FeNiB2 in Amm2, (110) surface, 4.1 Å film by PBEsol → DOS near E_F (about ±0.2 eV) 0.653 states/eV per atom, near-E_F spin polarization -35.08 %, largest atomic spin magnetic moment 1.133 Bohr magnetons
rhombohedral SbI3 in R-3, Si substituting for Sb, under -0.5% of biaxial strain in the (0001) plane, 1 in 8 by PBE+D3(BJ) → cell parameter a 7.356 angstrom, c lattice constant 20.41 angstrom, average bond length at the dopant site (6 nearest neighbors) 2.805 angstrom, relative change in volume per atom -0.780 %
TiSTe in P3m1, sheet, 3 layers by rVV10 → calculated E_gap 0.0 eV
ordered SnS₁.₇₅Se₀.₂₅ in Cm by PBE+D3 → m_h* (harmonic average over directions) 0.766 m_0
B20 cobalt monogermanide in P2₁3, (0 0 1) facet, thickness t = 13.9 Å by revTPSS → calculated E_gap 0.0 eV [measured: bulk CoGe (P213): band gap 0 eV (metallic, no gap)]
ordered Sc₀.₅In₀.₅N in P4/mmm, (1 1 0) facet, thickness t = 9.1 Å by HSE06 → calculated E_gap 1.0 eV
ordered CoGe₀.₅Si₀.₅ in P2₁ by PBE (remark: doubtful: it includes the strain energy of another functional's geometry) → ΔH_f -0.3 eV atom⁻¹
Co₃Mn in P4/mmm, (1 1 0) facet, thickness t = 3.9 Å by MEAM (force field) → surface energy σ 1.7 J/m^2